CdMg2Se8Zn5 (R3m, No. 160) by PBE → density 4.619 g/cm³, mean distance to the nearest neighbour 2.511 Å, lattice constant a 4.137 Å, lattice constant c 81.49 Å, mean distance from the Se site to its 4 nearest neighbours 2.539 Å
Ti3NiSi8 (Cmmm) by PET-OMat-S (machine-learned potential) → energy of formation -0.3 eV per atom
MoS3SeTa (P3m1, No. 156), +1.6% biaxial strain in the (0001) plane by rev-vdW-DF2 → lattice constant a 3.331 Å, lattice constant c 12.32 Å, density 6.340 g/cm³, mean distance to the nearest neighbour 2.477 Å, shortest distance from Ta to its first shell of neighbours 2.478 Å, longest distance from Ta to its first shell of neighbours 2.480 Å
CdO4Sn2Zn (P4mm, No. 99) by PBE+D3(BJ) → mean electron mass 0.46 electron masses
AuBr (Fm-3m) by PBE → volume 24 Å³ per atom [measured: AuBr (I41/amd): volume 27.85 Å³/atom (diffraction)]
Al2PAs (R3m), on the lattice of Ga2PAs by PBE → elastic constant C33 147.5 GPa, elastic constant C44 38.13 GPa, Poisson's ratio (Hill average) 0.253, longitudinal speed of sound in a polycrystal 6.621 km/s, transverse speed of sound in a polycrystal 3.805 km/s, elastic Debye temperature 447.4 K
zinc-blende lithium bromide by SevenNet-0 (machine-learned potential) → shear modulus (Hill average) 8.47 GPa, Young's modulus (Hill average) 22.44 GPa, elastic constant C11 28.24 GPa, elastic constant C12 17.96 GPa, elastic constant C44 11.83 GPa, Poisson's ratio (Hill average) 0.325 [measured: LiBr (NaCl structure, Fm-3m): Young's modulus 37.67 GPa (polycrystal, 298 K, Voigt-Reuss-Hill average of single-crystal constants, from single-crystal elastic constants), Poisson's ratio 0.255 (polycrystal, 298 K, Voigt-Reuss-Hill average of single-crystal constants, from single-crystal elastic constants); LiBr (rock salt, Fm-3m): shear modulus 15.06 GPa (295 K, Hill average of single-crystal elastic constants, ultrasonic pulse)]
2H-LiNbS2, at 8 GPa by GW (G0W0@PBE) → calculated band gap 1.1 eV
GeO6PbSr2 (Fm-3m, No. 225) by SevenNet-l3i5 (machine-learned potential) → energy of formation -1.9 eV per atom
HfFe6Ge6-type GdGe6Mn6 by PBE+U → net moment 0.4 μB per atom
FeS2SbTe2 (P-6m2, No. 187) by PBEsol → net moment 0.2 μB per atom
ordered Sn0.5Ge0.5Se, two-dimensional (2D) nanosheet, +4.8% biaxial strain in its plane by PBE → mean distance to the nearest neighbour 2.618 Å, height between the outermost atoms 2.638 Å, shortest distance from Ge to its first shell of neighbours 2.534 Å, longest distance from Ge to its first shell of neighbours 2.719 Å
O3-sodium chromite, -1% uniaxial strain along [1-100] by PBEsol (remark: not the ground state) → lowest optical phonon at the zone centre (negative if imaginary) 186.7 cm⁻¹
Hf2O12Si2SnZr (C2, No. 5), -3% uniaxial strain along [010] by HSE06@PBE → calculated smallest direct gap 5.803 eV
Fe2GeMn (Fm-3m, No. 225) by PBE (remark: not the ground state) → density 8.625 g/cm³, mean distance to the nearest neighbour 2.464 Å, lattice constant a 5.690 Å, mean distance from the Fe site to its 8 nearest neighbours 2.464 Å
Cs2Se2Te (Cmc21, No. 36), +1.6% uniaxial strain along [010] by PBE → hole mass (harmonic mean over directions) 1.554 m_e, energy relative to the unstrained cell 0.502 meV/atom, uniaxial stress, positive in tension 0.294 GPa